Benchmark for C5H13NO (P212121)

Volume: calculated: r2SCAN+rVV10 7.39 Å³/atom | lab: 8.01 Å³/atom (100 K, diffraction)